- Bi1 Sb1 Se1 Te2, two-dimensional structure, uniaxially strained in-plane by +1.6%, normal to a shortest lattice vector: RPBE+D3 m_e* 0.10 m_0
- alpha-quartz SiO2: r²SCAN+D3(BJ)-ATM (remark: without LO-TO splitting) highest optical phonon frequency at Γ 1161 cm-1 [measured: highest zone-centre phonon = 1157 cm⁻¹ (1.5 K, infrared reflectivity fit)]
- trigonal Al3 Co1 Cu1 (space group P3m1), biaxially strained by +1% in the (11-20) plane: PBEsol ε_⊥ (normal to the (11-20) plane) -0.596 %
- monoclinic Ag1 Au2 Pt3 (space group C2): r2SCAN electronic density of states near the Fermi level (within about 0.2 eV) 0.616 states/eV per atom
- hexagonal C1 V1 Zr2 (space group P6_3/mmc): PBEsol lattice constant a 3.208 angstrom, c-axis length 14.30 angstrom, mass density 6.394 g/cm3, average distance from each atom to its closest neighbor 2.439 angstrom
- orthorhombic Mo5 Nb1 W1 (space group Fmm2), uniaxial [001] strain of +0.8%: PBEsol electronic density of states near the Fermi level (within about 0.2 eV) 0.523 states/eV per atom, strain energy 0.794 meV atom⁻¹, uniaxial stress σ (positive in tension) 2.410 GPa
- double perovskite Ba2ZnOsO6, at 3 GPa: PBEsol electronic density of states near the Fermi level (within about 0.2 eV) 0.480 states/eV per atom, degree of spin polarisation around E_F 79.80 %, maximum atom-resolved spin moment 0.778 μB
- trigonal Au6 Cs4 S5 (space group P31m), ε_biax = +4.5% in the (0001) plane, all other strains zero: PBEsol+D3(BJ) (remark: doubtful: it relaxed to a cell whose proportions differ from the given one's by over 8%) hole conductivity effective mass (directional harmonic mean) 1.796 m_0, strain energy 22.44 meV atom⁻¹, mean biaxial stress (tension positive) 2.562 GPa
- monoclinic ordered Sn0.75Ge0.25O2 (space group P2), uniaxial [010] strain of -1%: PBEsol distance from O to its farthest first-shell neighbor 2.153 angstrom, average Poisson strain 0.318 %
- tetragonal Ca1 Co1 Pd1 Sb2 (space group P-4m2): optB88-vdW electronic density of states near the Fermi level (within about 0.4 eV) 0.762 states/eV per atom, maximum atom-resolved spin moment 0.948 μB
- trigonal ordered SnS1.5Te0.5 (space group P3m1): PET-OMAD-S (machine-learned potential) (remark: doubtful: it includes the strain energy of another functional's geometry) formation energy from the elements -0.31 eV/atom
- monoclinic Li2 S4 Sc1 Ta1 (space group P2/m), uniaxial [010] strain of +1.5%: PET-MAD-S 1.6 (machine-learned potential) strain energy 1.442 meV atom⁻¹, uniaxial stress σ (positive in tension) 1.867 GPa
- orthorhombic Pb2 Si1 (space group Imm2), uniaxial ε_[100] = +1.5%, ε_⊥ = 0: r2SCAN electronic density of states near the Fermi level (within about 0.2 eV) 0.176 states/eV per atom, strain energy 1.427 meV atom⁻¹, uniaxial stress σ (positive in tension) 0.940 GPa
- monoclinic In3 N1 P2 (space group Pm): r2SCAN theoretical energy band gap 0.00 eV
- GeSi3 (space group R3m), +1.5% biaxial strain in the (0001) plane: PBE (remark: without LO-TO splitting) highest optical phonon frequency at Γ 468 cm-1 [measured: Si0.75Ge0.25 (diamond-type random alloy, Fd-3m): highest zone-centre phonon = 502 cm⁻¹ (film, 300 K, Raman scattering)]
- tetragonal O6 Ru1 Sn1 Sr2 (space group I4/m), at 2.5 GPa: PBE net magnetization 0.20 μB per atom
- tetragonal ordered Zr0.5Ti0.5O2 (space group P-4m2): PBEsol (remark: doubtful: it includes the strain energy of another functional's geometry) formation energy from the elements -3.20 eV/atom [measured: ZrTiO4 (Pbcn): formation enthalpy = -2024.1 kJ/mol, or -3.4964 eV/atom (298 K)]
- tetragonal ordered Ge0.125Si0.875 (space group P-4m2), biaxially strained by -1% in the (001) plane: GFN1-xTB (tight binding) (remark: without LO-TO splitting) highest optical phonon frequency at Γ 447 cm-1
- In1 Se1, two-dimensional structure, biaxial in-plane strain ε = +2.4%: rSCAN m_e* 0.18 m_0
- Ru2PtNiGe4 (space group Pm), -0.8% biaxial strain in the (001) plane: PBE strain energy 1.613 meV atom⁻¹, mean biaxial stress (tension positive) -2.036 GPa
- monoclinic ordered Cd0.5Hg0.5Te (space group Cm), Cm-type order, 39% pairs of dissimilar atoms: MACE-MPA-0 (machine-learned potential) V/N 36.9 Å³ per atom
- tetragonal Co3 Fe5 Ni2 (space group P4/mmm): r2SCAN electronic density of states near the Fermi level (within about 0.2 eV) 0.844 states/eV per atom, degree of spin polarisation around E_F -71.63 %, maximum atom-resolved spin moment 2.927 μB
- trigonal Co2 Pd1 (space group P-3m1): EAM (force field) lowest zone-center optical phonon frequency (negative if imaginary) 92.12 cm-1
- orthorhombic Hf2 Ta1 Y1 (space group Pmm2), biaxially strained by -0.8% in the (001) plane: PBE V/N 22.9 Å³ per atom
- monoclinic Mo1 Re1 S2 Se2 (space group Pm), biaxially strained by -2.4% in the (001) plane: PBE electronic density of states near the Fermi level (within about 0.4 eV) 0.171 states/eV per atom
- orthorhombic Cd1 Cs1 F2 I1 (space group Pmmm), biaxially strained by +0.5% in the (001) plane: PBE+D3(BJ) m_e* 0.35 m_0
- HfCoNiSi2 (space group I-4m2), +2.4% biaxial strain in the (110) plane: PBEsol electronic density of states near the Fermi level (within about 0.2 eV) 0.700 states/eV per atom, degree of spin polarisation around E_F 2.14 %, maximum atom-resolved spin moment 0.246 μB, strain energy 16.31 meV atom⁻¹, mean biaxial stress (tension positive) 8.175 GPa
- Hf2 S6 Zr1, two-dimensional structure, biaxial in-plane strain ε = -1%: rev-vdW-DF2 IP 6.48 eV
- rhombohedral ordered AlP0.75As0.25 (space group R3m), uniaxial ε_[1-100] = -3%, ε_⊥ = 0: PBE theoretical smallest valence-to-conduction band gap at the same k-point 2.111 eV
- InGaAl2N4 (space group Cm), -2.4% uniaxial strain along [010]: SevenNet-l3i5 (machine-learned potential) strain energy 5.352 meV atom⁻¹, uniaxial stress σ (positive in tension) -5.937 GPa
- orthorhombic As1 Ga7 P6 (space group Imm2): PBE distance from Ga to its farthest first-shell neighbor 2.470 angstrom
- orthorhombic Co1 Cu1 F5 Rb1 (space group Imma): PBE+U net magnetization 0.25 μB per atom